## ScCu₂Al₃ (P6/mmm, No. 191)
DFT (PBEsol) results
E_form: -0.3 eV per atom

## Ir₂TeSeF₂ (P3m1, No. 156), SL with (m, n) = (2, 2)
rev-vdW-DF2 results
E_form: -0.6 eV per atom

## CoVSe₃ (P2₁/m, No. 11)
DFT (r2SCAN) results
E_form: -0.6 eV per atom

## Pt₆AlGa (R-3m, No. 166), SL with (m, n) = (2, 2)
DFT (PBEsol) results
E_form: -0.6 eV per atom

## Ti2FeRh (Fm-3m)
optPBE-vdW results
E_form: -0.6 eV per atom

## InTe (P6₃/mmc, No. 194)
DFT (r2SCAN) results
E_form: -0.4 eV per atom
measured: InTe (I4/mcm): formation enthalpy -71.2 kJ/mol, or -0.369 eV/atom (298.15 K, direct synthesis in a calorimetric bomb)

## Cs₂PdBiSb (Amm2, No. 38), SL with (m, n) = (1, 1)
SG4 results
E_form: -0.4 eV per atom

## SrNi₃ (R-3m, No. 166)
DFT (PBEsol) results
E_form: 0.0 eV per atom

## CrRu₃Zn₂ (P4/mmm, No. 123)
MACE-MPA-0 (machine-learned potential) results
E_form: 0.1 eV per atom

## Y₄C₂SeS (R3m, No. 160), SL with (m, n) = (1, 1)
PET-OMat-S+D3(BJ) (machine-learned potential) results
E_form: -1.3 eV per atom

## TaNbMn2Ni4 (P4/nmm), 2 + 2 superlattice
DFT (r2SCAN) results
E_form: -0.2 eV per atom

## V₄AlInC₂ (P-6m2, No. 187), SL with (m, n) = (1, 1)
vdW-DF results
remark: doubtful: it includes the strain energy of another functional's geometry
E_form: -0.4 eV per atom

## Sr₂MgGa₇ (P-4m2, No. 115)
PET-OMat-S (machine-learned potential) results
E_form: -0.4 eV per atom

## ZnCdSb₂P₂ (Pm, No. 6), SL with (m, n) = (1, 1)
PET-OMat-S (machine-learned potential) results
E_form: 0.2 eV per atom

## NiCu₃ (I4/mmm, No. 139)
BLYP results
remark: doubtful: it includes the strain energy of another functional's geometry
E_form: 0.0 eV per atom

## InAl₂PSb₂ (Imm2, No. 44)
hybrid DFT (HSE06) results
remark: doubtful: it includes the strain energy of another functional's geometry
E_form: -0.3 eV per atom

## NbPd (P4/nmm, No. 129)
hybrid DFT (HSE06) results
E_form: -0.4 eV per atom

## orthorhombic CrB
RPA@r2SCAN results
E_form: -0.5 eV per atom
measured: formation enthalpy -75.4 kJ/mol (orthorhombic)

## Fe4InGa (P-3m1), 2 + 2 superlattice
DFT (PBEsol) results
E_form: 0.0 eV per atom

## FeCo₄ (I4/m, No. 87)
DFT (PBEsol) results
E_form: 0.0 eV per atom

## RbZnP (P6₃/mmc, No. 194)
DFT-LDA results
E_form: -0.5 eV per atom

## BaLa₂Fe (R3m, No. 160)
r2SCAN+rVV10 results
E_form: 0.4 eV per atom

## SrIrO₃ (Cmcm, No. 63)
OFR2 results
remark: doubtful: it includes the strain energy of another functional's geometry
E_form: -1.8 eV per atom

## SnBiTe₃ (P2₁/m, No. 11)
r2SCAN+rVV10 results
E_form: -0.2 eV per atom